Within PET-OMat-S (machine-learned potential), La3Ga4Sn2 in C2/m is found to have a formation energy of -0.71 eV/atom.
Within r2SCAN meta-GGA, V6CoPd in Pm-3, No. 200 is found to have a formation energy of -0.14 eV/atom.
Sr2MgHgAs4 in I-4m2, No. 119 was studied in r2SCAN meta-GGA, where its formation energy equals -0.79 eV/atom.
Within r2SCAN meta-GGA, AlGa2N2P in P3m1, No. 156 is found to have a formation energy of -0.65 eV/atom.
Within PBEsol+SOC, ThSi2-type USi2 (remark: doubtful: it includes the strain energy of another functional's geometry) is found to have a formation energy of -0.40 eV/atom. Measurements on it find a formation enthalpy of -128.1 kJ/mol, or -0.4425 eV/atom (tellurium reaction calorimetry).
K4Cu2AsSb in Amm2, No. 38 was studied in PET-OMAD-S (machine-learned potential), where its formation energy equals -0.30 eV/atom.
PbCd2SnTe4 in Pmmm, No. 47 was studied in DFT (PBEsol), where its formation energy equals -0.28 eV/atom.
Ni8AgAu in P2/m, No. 10 was studied in SevenNet-0 (machine-learned potential), where its formation energy equals 0.15 eV/atom.